1. (100) NiBi₄ surface in P4/nbm, 9.7 Å thick: DFT-PBEsol computed bandgap energy 0.0 eV
2. fergusonite LaNbO4 in C2/c: HISS+SOC computed max. energy gap near E_F 6.097 eV, computed HOMO-LUMO gap 6.097 eV [experimental value: optical gap = 4.35 eV (from a fit that allows for excitons, at an unstated temperature, by diffuse reflectance, on a powder)]
3. Hf3W3C4Si2 in P3m1: DFT-r2SCAN unit-cell parameter a 3.209 Å, cell length c 17.62 Å
4. Na2HSI in P-1, Bi substituting for S, 1 in 6: r²SCAN+D4 net spin magnetic moment per cell 1 μ_B
5. (100) CaIr₂SiGe surface in I4mm, 4.1 Å thick: DFT (LDA) density of states within about 0.2 eV of the Fermi energy 0.658 states/eV per atom
6. Nb₉AlB₁₇ in C2/m, far configuration: DFT-HSE06 density of states within about 0.4 eV of the Fermi energy 0.292 states/eV per atom
7. (110) MgMnAu₂ surface in Fm-3m, 6.8 Å thick: DFT-HSE06 work function Φ 4.1 eV
8. Sr₃Au₂Sn in P4/mmm: DFT-PBEsol (remark: without LO-TO splitting) highest-frequency Γ mode without LO–TO splitting 140 cm^-1
9. Sc₂AgGa in Fm-3m, Sc_Ga⁰, 32-atom supercell: DFT-HSE06 density of states within about 0.4 eV of the Fermi energy 0.581 states/eV per atom
10. CoRuCuAl3 in I4/mmm: PET-OMat-S (machine-learned potential) isotropic shear modulus μ (Hill approximation) 84.23 GPa, VRH-averaged elastic modulus E 215.0 GPa, highest Gamma-point phonon wavenumber of the calculated cell 386.5 cm^-1, ΔE_mix vs. P4/mmm Ru₂CuAl₃ and P4/mmm Co₂CuAl₃ 6.414 meV/atom, Hill-averaged Poisson ratio 0.276, aggregate compressional wave velocity V_P 6.441 km/s
11. LiScI₄ in C2/m, ultrathin sheet, thickness of 4 layers: rVV10 (remark: doubtful) electron effective mass 0.81 mₑ
12. Pd₅Si in Cmcm, V_Pd⁰ (next to 10 Pd and 3 Si), 36-atom supercell: DFT-r2SCAN density of states within about 0.4 eV of the Fermi energy 0.668 states/eV per atom
13. D019 WIr3 in P63/mmc, (0001) surface, 8.8 Å film: DFT-r2SCAN mean nearest-neighbour (NN) spacing 2.635 Å, slab thickness d between the centres of the outermost atoms 6.529 Å, separation of the closest pair of atoms 2.623 Å
14. La4Ag2O in I4/mmm, (001) surface, 15.1 Å film: WC density of states within about 0.2 eV of the Fermi energy 0.921 states/eV per atom
15. VHfTaC₃ in I4mm: HSE03 computed bandgap energy 0.0 eV
16. (100) ZrS₂ surface in P2₁/m, 14.4 Å thick: DFT-HSE06 EA 4.6 eV
17. Li₂ReO₃ in R-3c, vanadium at the Re position, 1 out of 8: DFT-r2SCAN unit-cell parameter a 4.967 Å, cell length c 14.77 Å, mean dopant-site bond length (CN = 6) 2.034 Å, change in average atomic volume -1.131 %
18. (11-20) MgAu₂ZnAl surface in P3m1, 6.7 Å thick: DFT-r2SCAN E_surf 1.0 J/m2
19. Sc₄BiTe₃ in Cmmm: PET-MAD-S 1.6 (machine-learned potential) compression modulus 62 GPa
20. SrPd₂Bi in R-3m, V_Sr⁰, 32-atom supercell: r²SCAN+SOC density of states within about 0.4 eV of the Fermi energy 0.491 states/eV per atom
21. Zn₆S₅Se in P31m, V_Zn⁰ (site 2 of 3), 36-atom supercell: PBEsol+D3 (remark: doubtful: the moment doesn't fit the electron count, so bands are partly filled on this k-mesh) net spin magnetic moment per cell 1.246 μ_B, largest local magnetic moment (spin contribution) 0.322 μ_B
22. In₂GaAl₃As₆ in P1, Tl_Ga, 1 out of 4: DFT (LDA) (remark: doubtful: it includes the strain energy of another functional's geometry) substitution energy 0.9 eV
23. Pd3Cu2 in P4/mmm: EAM (force field) volume per atom 14 Å³/atom
24. BaSr₂S₃ in C2/c: DFT-r2SCAN compression modulus 49 GPa
25. LaCuIrGe₂ in I-4m2, Pd_Ir, 1 out of 5: DFT-PBEsol density of states within about 0.4 eV of the Fermi energy 0.606 states/eV per atom
26. ScNi₅Al₄ in P4/mmm, Cu_Ni (14-fold site), 1 out of 20: DFT-HSE06 density of states within about 0.4 eV of the Fermi energy 0.345 states/eV per atom
27. (010) Mg₂Pb₂Se₃Te surface in P1, 10.4 Å thick: DFT-r2SCAN (remark: doubtful: the cell's symmetry or starting geometry may have kept it from a lower structure) EA 3.6 eV
28. MoI₃ in Pmmn, Moᵢ⁰, 32-atom supercell, Mo-rich conditions: rVV10 defect formation enthalpy ΔH_f 2.0 eV
29. (110) Ge₃Si surface in I-42d, H-passivated thin film, t = 15.9 Å: DFT-PBEsol EA 3.6 eV
30. Mg₃MnN₃ in Cmcm, V_N⁰ (5-fold site), 28-atom supercell: PBE0 computed max. energy gap near E_F 1.272 eV, computed HOMO-LUMO gap 1.272 eV, net spin magnetic moment per cell 1 μ_B, largest local magnetic moment (spin contribution) 3.314 μ_B
31. NiCu₄, (110) surface slab, ~8 Å thick ({210} of the parent cubic lattice), outermost Cu replaced by Ir: DFT-HSE06 (remark: doubtful) work function Φ 4.7 eV
32. Hf3Te2 in I4/mmm, Au substituting for Hf (13-fold site), 1 in 15: r²SCAN+rVV10 unit-cell parameter a 3.690 Å, cell length c 18.26 Å, mean dopant-site bond length (CN = 13) 3.276 Å, change in average atomic volume 0.472 %